Computed values

CdSn2Br6 (C2/m) by LDA => computed band gap 2.18 eV
Li3AgCl4 (R3m) by r²SCAN50+SOC => computed band gap 7.18 eV
Cd2ZnSSe2 (P3m1, trigonal) by HSE06 => computed band gap 1.76 eV
Ag2Au (I4/mmm), +1% biaxial strain in the (001) plane by HSE06 => computed band gap 0.00 eV
TiMoNi (I4mm, tetragonal) by PBEsol => computed band gap 0.00 eV
Ga2AlBN4 (P-42m, tetragonal), sheared by +0.75% between the [100] and [001] axes by HSE06 => computed band gap 4.28 eV
ZrOHI (R-3m, rhombohedral), P = 8 GPa by HSE06+D3(BJ) => computed band gap 3.03 eV
ilmenite-type ZnMnO3 by HSE06 => computed band gap 3.45 eV
K2HfCl4Br2 (I4/m, tetragonal) by HSE06 => computed band gap 5.04 eV
SrYInSnO6 (R3, rhombohedral) by DD-PBE0 => computed band gap 4.72 eV
SnGe3S4 (Pm, monoclinic), at the lattice parameters of SnGe3Se4 by evGW0@PBEsol => computed band gap 1.91 eV [expt.: Ge0.75Sn0.25S (Pnma): band gap 1.4 eV (nanostructure, diffuse reflectance)]
Pb3GeSi6 (R3m) by r2SCAN => computed band gap 0.00 eV
3R-NbSe2 (R3m), +1% biaxial strain in the (0001) plane by HSE12s => computed band gap 0.00 eV [expt.: unstrained NbSe2 (2H, P63/mmc): band gap 0 eV (a metal, no gap)]
Ca2O2Cl3 (C2/m), -1% uniaxial strain along [100] by HSE06 => computed band gap 0.00 eV
BaCu2GaS4 (I-42m, tetragonal) by HSE12+SOC => computed band gap 0.00 eV
Mg3STe2 (P-3m1), +1% biaxial strain in the (10-10) plane by DD-r²SCANH => computed band gap 1.52 eV